First-principles data

[r²SCAN+U] Mn3OF5 [C2/m, no. 12]: volume expansion upon Li insertion = 3.2 %, average Li insertion potential vs. Li metal = 2.53 V, average binding energy of interstitial Li = 2.53 eV atom⁻¹, number of Li atoms inserted per formula unit = 0.5, E_hull of the Li-filled phase (that phase excluded from the hull) = 78 meV atom⁻¹
[DFT (r2SCAN)] Sn3InK5 [P21/m, no. 11]: net spin moment = 0.00 μB/atom
[DFT (PBE)] TlNi2S2 [I4/mmm]: atomic volume = 18.7 Å³ per atom [lab value: volume 18.36 Å³/atom (diffraction)]
[DFT (r2SCAN)] Eu2Ge2O7 [C2/m, no. 12]: maximum atomic magnetic moment μ_max = 5.94 Bohr magnetons
[DFT (r2SCAN)] ZnBa2P2 [Ibam, no. 72]: high-frequency dielectric constant ε∞ (r2SCAN) = 8.38
[r²SCAN+U] Ni2CdO4 [I41/amd, no. 141]: maximum atomic magnetic moment μ_max = 1.03 Bohr magnetons, saturation magnetization = 0.30 T, energy of the lowest non-ferromagnetic order relative to the ferromagnetic state = 2 meV per magnetic atom
[DFT (r2SCAN)] Re2CaO7 [Cmc21, no. 36]: atomic volume = 12.4 Å³ per atom
[r²SCAN+rVV10] Au2RbBr7 [C2, no. 5]: density = 5.22 g/cc, E_compound − E_competing phases = 52 meV atom⁻¹, atomisation energy per atom = 2.41 eV atom⁻¹
[DD-r²SCANH with spin-orbit coupling] AgSrP [P63/mmc, no. 194]: excess of the smallest direct bandgap over the fundamental bandgap at the DD-r2SCANH level = 0.00 eV
[DFT (r2SCAN)] KCuAs [P63/mmc]: atomic volume = 24.6 Å³ per atom
[r²SCAN+U] ReNiBi2AcO9 [P21, no. 4] (remark: the magnetic order is undecided): maximum atomic magnetic moment μ_max = 1.67 Bohr magnetons, saturation magnetization = 0.12 T, energy of the lowest non-ferromagnetic order relative to the ferromagnetic state = 0.0 meV per magnetic atom
[DFT (r2SCAN)] Al2AuSrGe [I4mm, no. 107]: formation energy = -0.63 eV atom⁻¹